crystal, space group, observed, method, elastic Debye temperature [K]
In4NP2Sb, "Pm, no. 6", -, PET-MAD-S 1.6 (machine-learned potential), 255.7
Nb2VW, P4/mmm, -, DFT-PBEsol, 252.2
Ti2Au2AlTl, P-4m2, -, DFT-PBEsol, 265.5
ordered CsK0.5Rb0.5Te3, "Cm, no. 8", -, DFT-r2SCAN, 120.8
Yb2H3Br, "P-3m1, no. 164", -, DFT-r2SCAN, 289.4
Ni2Cu2RhTa, "Imm2, no. 44", -, DFT-HSE06, 397.7
AlB2-type molybdenum diboride, -, "MoB2 (phase not stated): Debye temperature = 534 K (calorimetric, low-temperature heat capacity)", r2SCAN+rVV10, 764.8
ordered Rb2Cd0.5Zn0.5Sn, "C2/m, no. 12", -, DFT-PBEsol, 127.1
GaCu2Ca, "R-3m, no. 166", -, DFT-r2SCAN, 314.6
AlNb2, "I4/mmm, no. 139", -, DFT-PBEsol, 369.3
Ga4AuAgLa2, "Amm2, no. 38", -, DFT-PBEsol, 276.1
CrHf2, "C2/m, no. 12", -, DFT-PBEsol, 278.4
CuPd2Sn, "P4/mmm, no. 123", -, DFT (LDA), 308.6
ordered In0.25Ga0.5Al0.25P, "P-42m, no. 111", -, DFT-r2SCAN, 422.6
GaHfMg2, "P4/mmm, no. 123", -, DFT-HSE06, 351.1
full-Heusler Co2MnSi, -, "Debye temperature = 520 K (calorimetric, low-temperature specific heat)", DFT-PBEsol, 592.2